* cubic STO in Pm-3m: PW91 volume per atom 12.2 Å³/atom; vs experiment: volume 11.91 Å³/atom (diffraction)
* ordered In0.25Ga0.75N in P-43m: SevenNet-l3i5 (machine-learned potential) volume per atom 12.8 Å³/atom